Simulation summary

ι-Ce₇O₁₂; r²SCAN+rVV10; volume: 15.4 Å³/atom; vs experiment: volume 15.64 Å³/atom (diffraction)
Ho₂O₂Se [P3̄m1]; HSE06+D3; volume: 16.4 Å³/atom; vs experiment: volume 16.98 Å³/atom (diffraction)